Formula, Symmetry, Case, experiment, Functional, Volume [Å³/atom]
C3 N4 Ti8, C2/m, -, -, r2SCAN, 10
Nb2 O8 Sr3, R-3m, -, -, r2SCAN, 16
Sr3Pt2Ga, Cmcm, -, -, r2SCAN, 28
Cu2 Hg1 Se2 Sn1 Te2, Fmm2, -, -, r²SCAN+rVV10, 27
F4 Hf1, I4/mmm, non-spin-polarized, F4 Hf1 (C2/c): volume = 11.89 Å³/atom (diffraction), r2SCAN, 13
C6 F2 N10 O10, P21/c, -, "volume = 12.67 Å³/atom (150 K, diffraction)", r²SCAN+rVV10, 12
CaMg2Pt, Cmcm, -, -, r2SCAN, 23
N4 Zr5, I4/m, non-spin-polarized, -, r2SCAN, 13